Calculated properties

disilicon dinitride oxide in #36, under uniaxial strain of -1% in the [001] direction | GGA-PBE | computed smallest valence-to-conduction band gap at the same k-point 4.985 eV
ordered Sn0.4Si0.6 in #8, (001) in-plane biaxial strain of +2% | GGA-PBEsol | strain-induced change in total energy 7.265 meV atom⁻¹ | mean in-plane stress σ∥ (positive = tensile) 2.244 GPa
rocksalt cesium iodide | PBE+D3(BJ) | atomic volume 57.2 A^3/atom [measured: CsI (Pm-3m): volume = 47.62 Å³/atom (diffraction)]
cubic perovskite YAlO3 in Pm-3m, at 15 GPa | r²SCAN | atomic volume 9.4 A^3/atom [measured: YAlO3 (P63/mmc) at ambient pressure: volume = 12.34 Å³/atom (diffraction)]
PbSnZr2O6 in P4/mmm | SevenNet-0 (machine-learned potential) (remark: without LO-TO splitting) | highest optical phonon frequency at Γ 738 cm⁻¹
wurtzite MgTe in P63mc, +1.5% biaxial strain in the (0001) plane | PBE+D3(BJ) | CBM effective mass 0.18 m_0
SnMg2SiO6 in #146 | GGA-PBE | CBM effective mass 0.37 m_0
ordered W0.5Mo0.5Te2 in #187 | HSE06@PBE | computed band gap 1.11 eV
ZrO2 in Pca21 | r2SCANh | computed band gap 5.22 eV [measured: ZrO2 (phase not stated): band gap = 5.8 eV (gate oxide)]
rocksalt nickel monoxide, (001) in-plane biaxial strain of +1.2% | LDA (VWN) (remark: not the ground state; doubtful) | net magnetic moment μ 0.00 μB per atom
MgZnAsCl, sheet, -0.5% biaxial strain in its plane | PET-OMAD-S+D3(BJ) (machine-learned potential) | strain-induced change in total energy 0.468 meV atom⁻¹ | average in-plane stress σ2D (+ tensile, − compressive) -0.450 N/m
SnPtAlLi in #216, in the unit cell of LiMgPtSn | MACE-MPA-0 (machine-learned potential) | longitudinal sound speed in the polycrystalline material 3.057 km/s | polycrystalline shear wave velocity 0.527 km/s | Debye temperature ΘD from the average sound velocity 69.74 K
cuprite dicopper oxide, +2% axial strain along [110] at fixed cross-section | GGA-PBEsol (remark: doubtful) | strain-induced change in total energy 0.990 meV atom⁻¹
spinel ZnSc2O4 | rigid-ion Morse (force field) | lowest ω_opt(Γ) (< 0 if imaginary) 177.5 cm⁻¹
WMoAl10 in P312 | PET-OMAD-S (machine-learned potential) | elastic constant C44 103.4 GPa
TaVO4 in #36 | BLYP | CBM effective mass 1.42 m_0